Simulation summary

| Compound | Space group | Theory | Remark | Calculated minimum direct energy gap [eV] | observed |
|---|---|---|---|---|---|
| SrSiO₃ | I4̄, No. 82 | DFT-r2SCAN | - | 4.62 | - |
| PbFCl-type HoSF | - | DFT-HSE06 | 4f levels left out | 2.12 | - |
| Cr₃WO₆ | R3̄, No. 148 | r²SCAN+U | - | 2.13 | - |
| YMnAsO | P4/nmm, No. 129 | r²SCAN+rVV10 | - | 1.20 | - |
| YZnPO | P6₃mc, No. 186 | DFT-HSE06 | - | 1.76 | - |
| Ra₄Sb₂O | I4mm, No. 107 | DFT-HSE06 | - | 1.21 | - |
| Sr₃AlO₄F | I4/mcm, No. 140 | DFT-HSE06 | - | 6.30 | - |
| CuCrO₂ | R3̄m, No. 166 | PBE+U | - | 2.20 | smallest direct gap = 3.24 eV (powder, 295 K, diffuse reflectance) |
| LiF | P6₃/mmc, No. 194 | DFT-HSE06 | - | 9.98 | LiF (Fm-3m): band gap = 14.0 eV (approximate value) |
| Ca₉Sb₄As₂O₂ | I4/m, No. 87 | DFT-HSE06 | - | 1.41 | - |
| Li2BaCl4 | I422 | DFT-HSE06 | - | 6.61 | - |
| SrCoO2 | P4/nmm | DFT-r2SCAN | - | 0.60 | - |
| BaCaAlF₇ | P4̄2₁m, No. 113 | DFT-HSE06 | - | 7.96 | - |
| Li₂HfO₃ | C2/m, No. 12 | DFT-HSE06 | - | 6.33 | - |
| YZnAsO | P6₃mc, No. 186 | DFT-HSE06 | - | 1.96 | YZnAsO (P4/nmm): band gap = 1.9 eV (optical) |
| BaMgGeO₄ | P6₃, No. 173 | DFT-HSE06 | - | 5.37 | - |
| K6CrMoO7F4 | P3m1 | DFT-HSE06 | - | 4.65 | - |
| AlOF | I4/mmm | DFT-HSE06 | - | 8.33 | - |
| ZnPt(CN)₄ | P4₂/mcm, No. 132 | DFT-HSE06 | - | 5.58 | - |
| Ca₉Sb₆O₂ | I4/m, No. 87 | r²SCAN+rVV10 | - | 1.12 | - |